Calculated properties

HSE06 gives gamma-Ge3N4 [Fd-3m] a theoretical band-gap energy of 3.43 eV. LDA gives an InAl2PAs2(100) slab [I-4m2, No. 119] (4.1 Å film) a theoretical band-gap energy of 1.50 eV. PBE gives InAl2As3 [Imm2, No. 44] a theoretical band-gap energy of 0.88 eV. HSE06@PBE gives the (0001) surface of GaAlO3 [R-3] (8.9 Å film) a theoretical band-gap energy of 5.24 eV. As measured, GaAlO3 (alloy, R-3c) has a band gap of 6.45 eV (film, XPS energy-loss onset).